Crystal & Symmetry & Case & lab value & Method & Result \\
\hline
Cd3Se2Te & P-3m1 & - & - & rev-vdW-DF2 & enthalpy of formation -0.41 eV/atom \\
Ba$_2$BiSbO$_6$ & R$\bar{3}$ & under biaxial strain of +1% in the (0001) plane & unstrained Ba2BiSbO6 (R-3): volume = 15.66 Å³/atom (diffraction) & vdW-DF2 & volume per atom 17.2 Å³/atom \\